Computed values

## MnPd8 (space group I4/mmm, No. 139)
DFT-PBEsol results
length of lattice vector a: 8.200 Å
unit-cell edge length c: 3.864 Å
ρ: 11.58 g/cm3
⟨dNN⟩: 2.705 Å
separation of the closest pair of atoms: 2.697 Å

## HfPdSi (space group Pnma)
DFT-r2SCAN results
length of lattice vector a: 6.580 Å
length of lattice vector b: 3.861 Å
unit-cell edge length c: 7.568 Å
experimental value: a = 6.57, b = 3.874, c = 7.565 Å (diffraction, on the paper's own axes)

## BaScCuSe3 (space group Cmcm), As substituting for Se (6-fold site), 1 in 18
DFT-r2SCAN results
length of lattice vector a: 4.048 Å
length of lattice vector b: 13.98 Å
unit-cell edge length c: 10.25 Å
average distance from the impurity site to its closest neighbour: 2.359 Å
per-atom volume change ΔV/V0: 0.077 %

## Cs3Cl2Br (space group P-3m1, No. 164)
DFT-r2SCAN results
length of lattice vector a: 5.023 Å
unit-cell edge length c: 12.31 Å
ρ: 3.392 g/cm3
⟨dNN⟩: 3.534 Å
separation of the closest pair of atoms: 3.514 Å

## VB (space group I4_1/amd, No. 141)
DFT-r2SCAN results
length of lattice vector a: 2.989 Å
unit-cell edge length c: 16.05 Å
ρ: 5.721 g/cm3
⟨dNN⟩: 2.011 Å
average nearest-neighbor distance around V (CN = 7): 2.248 Å
experimental value: VB (Cmcm): density 5.6 g/cm³

## chalcopyrite ZnSiAs2 (space group I-42d), Pb substituting for Zn, 1 in 10
DFT-HSE06 results
length of lattice vector a: 5.702 Å
unit-cell edge length c: 10.95 Å
average distance from the dopant site to its 4 nearest neighbors: 2.837 Å
per-atom volume change ΔV/V0: 2.670 %

## Pb3ZnSTe3 (space group Amm2, No. 38)
DFT-PBEsol results
length of lattice vector a: 4.403 Å
length of lattice vector b: 11.78 Å
unit-cell edge length c: 9.525 Å
ρ: 7.405 g/cm3
⟨dNN⟩: 2.732 Å
average nearest-neighbor distance for tellurium atoms: 2.699 Å

## YSi2 (space group P6/mmm), Sc substituting for Y, 1 in 8
DFT-r2SCAN results
length of lattice vector a: 4.069 Å
unit-cell edge length c: 3.948 Å
average distance from the dopant site to its 12 nearest neighbors: 3.036 Å
per-atom volume change ΔV/V0: -1.367 %

## BN (space group F-43m, No. 216), Pb atom occupying a B lattice site, 1/27 substitution
DFT-r2SCAN results
length of lattice vector a: 3.693 Å
average distance from the dopant site to its 4 nearest neighbors: 1.996 Å
per-atom volume change ΔV/V0: 6.740 %

## Sr2CoZnO2Se2 (space group Cm, No. 8)
DFT-r2SCAN results
length of lattice vector a: 6.962 Å
length of lattice vector b: 4.017 Å
unit-cell edge length c: 11.64 Å

## Fe2CoNi9 (space group P4/mmm, No. 123)
DFT-r2SCAN results
length of lattice vector a: 3.493 Å
unit-cell edge length c: 10.59 Å

## Pt6Ga8Si (space group R-3, No. 148)
DFT-r2SCAN results
length of lattice vector a: 7.298 Å
unit-cell edge length c: 15.86 Å
ρ: 11.96 g/cm3
⟨dNN⟩: 2.528 Å
separation of the closest pair of atoms: 2.512 Å

## Tl2ReBr6 (space group C2/m, No. 12), Se atom occupying a Br lattice site (site 1 of 2), 1/24 substitution
r2SCAN+rVV10 results
remark: not the ground state
length of lattice vector a: 12.41 Å
length of lattice vector b: 7.212 Å
unit-cell edge length c: 6.055 Å
average distance from the impurity site to its closest neighbour: 2.295 Å
per-atom volume change ΔV/V0: -0.930 %

## MnAl (space group Pm-3m, No. 221), Pt atom occupying a Mn lattice site, Pt doping level: 12.5%
DFT-r2SCAN results
length of lattice vector a: 3.041 Å
average distance from the dopant site to its 8 nearest neighbors: 2.629 Å

## ScIn4AlN6 (space group P3m1, No. 156)
DFT-r2SCAN results
length of lattice vector a: 3.464 Å
unit-cell edge length c: 16.77 Å

## TiSnSSe3, sheet
DFT-r2SCAN results
length of lattice vector a: 3.647 Å
length of lattice vector b: 12.97 Å
distance between the outermost atomic planes: 3.130 Å

## anti-bixbyite Mg3N2, Ge atom occupying a Mg lattice site, 1/24 substitution
DFT-HSE06 results
length of lattice vector a: 9.950 Å
average distance from the dopant site to its 4 nearest neighbors: 2.223 Å
per-atom volume change ΔV/V0: 0.903 %

## SrPdAg4 (space group P-6m2, No. 187), Zn atom occupying a Pd lattice site, 1/6 substitution
DFT-r2SCAN results
length of lattice vector a: 5.633 Å
unit-cell edge length c: 4.558 Å
average distance from the dopant site to its 6 nearest neighbors: 2.769 Å
per-atom volume change ΔV/V0: 0.258 %

## Pt4S4Se3Te (space group Pm, No. 6), Bi atom occupying a S lattice site (site 3 of 4), 1/8 substitution
r2SCAN+D3(BJ) results
length of lattice vector a: 6.441 Å
length of lattice vector b: 3.728 Å
unit-cell edge length c: 10.13 Å
average distance from the dopant site to its 3 nearest neighbors: 2.724 Å
per-atom volume change ΔV/V0: 1.279 %

## 1T-PtS2 (space group P-3m1, No. 164)
r2SCAN+D3(BJ) results
length of lattice vector a: 3.552 Å
unit-cell edge length c: 5.081 Å
ρ: 7.754 g/cm3
⟨dNN⟩: 2.387 Å
average nearest-neighbor distance around S (CN = 3): 2.387 Å
experimental value: a = 3.543, c = 5.039 Å (diffraction), density 7.66 g/cm³ (298 K)

## Mg3Cd3S4Te2 (space group Cm, No. 8), Li atom occupying a Mg lattice site (site 1 of 3), 1/9 substitution
DFT-r2SCAN results
length of lattice vector a: 15.80 Å
length of lattice vector b: 4.144 Å
unit-cell edge length c: 10.22 Å
average distance from the dopant site to its 4 nearest neighbors: 2.573 Å
per-atom volume change ΔV/V0: -0.993 %

## Ru2AlSi (space group P4/mmm, No. 123), Fe atom occupying a Ru lattice site, 1/16 substitution
DFT-r2SCAN results
length of lattice vector a: 2.926 Å
unit-cell edge length c: 5.892 Å
average distance from the dopant site to its 14 nearest neighbors: 2.679 Å
per-atom volume change ΔV/V0: -0.807 %

## chalcopyrite ZnSnAs2 (space group I-42d), Ti substituting for Sn, 1 in 8
DFT-r2SCAN results
length of lattice vector a: 5.855 Å
unit-cell edge length c: 11.68 Å
average distance from the dopant site to its 4 nearest neighbors: 2.487 Å
per-atom volume change ΔV/V0: -1.048 %

## SnTe5, (100) film, with a thickness of about 11 Å
DFT-PBEsol results
length of lattice vector a: 4.292 Å
length of lattice vector b: 7.944 Å
⟨dNN⟩: 2.995 Å
distance between the outermost atomic planes: 8.707 Å

## half-Heusler ScNiBi
DFT-r2SCAN results
length of lattice vector a: 6.209 Å
experimental value: a = 6.19 Å (half-Heusler (MgAgAs type), single crystal, X-ray diffraction)

## Ca2Pd4AlGe3 (space group P-4m2, No. 115), In atom occupying an Al lattice site, 1/4 substitution
DFT-r2SCAN results
length of lattice vector a: 4.226 Å
unit-cell edge length c: 10.54 Å
average distance from the dopant site to its 4 nearest neighbors: 2.668 Å
per-atom volume change ΔV/V0: 1.128 %

## ZrTa4Nb3N8 (space group P3m1, No. 156), C atom occupying a N lattice site (site 7 of 8), C doping level: 4.17%
DFT-r2SCAN results
length of lattice vector a: 2.986 Å
unit-cell edge length c: 22.35 Å
average distance from the dopant site to its 6 nearest neighbors: 2.202 Å
per-atom volume change ΔV/V0: 0.151 %

## M-fergusonite LuNbO4
DFT-PBEsol results
length of lattice vector a: 6.941 Å
length of lattice vector b: 10.78 Å
unit-cell edge length c: 5.026 Å
experimental value: a = 6.981, b = 10.827, c = 5.041 Å (single crystal, single-crystal X-ray diffraction, on the paper's own axes)

## Hf3TiS2Se6 (space group C2/m, No. 12)
HSE06+D3 results
length of lattice vector a: 14.01 Å
length of lattice vector b: 3.661 Å
unit-cell edge length c: 12.66 Å
ρ: 6.429 g/cm3
⟨dNN⟩: 2.566 Å
conventional unit-cell parameter β: 116.8 °

## Pb2SnHgTe4 (space group P2/m, No. 10)
DFT-r2SCAN results
length of lattice vector a: 7.814 Å
length of lattice vector b: 4.506 Å
unit-cell edge length c: 7.862 Å
ρ: 7.942 g/cm3
⟨dNN⟩: 3.153 Å
average nearest-neighbor distance around Sn (CN = 6): 3.157 Å

## Cs2UO4 (space group I4/mmm)
DFT-PBEsol results
length of lattice vector a: 4.371 Å
unit-cell edge length c: 14.83 Å
experimental value: a = 4.38, c = 14.79 Å (K2MgF4 type)

## MnNiSn (space group F-43m, No. 216), Fe atom occupying a Ni lattice site, 1/8 substitution
DFT-PBEsol results
remark: doubtful
length of lattice vector a: 5.783 Å
average distance from the dopant site to its 8 nearest neighbors: 2.501 Å
per-atom volume change ΔV/V0: -0.030 %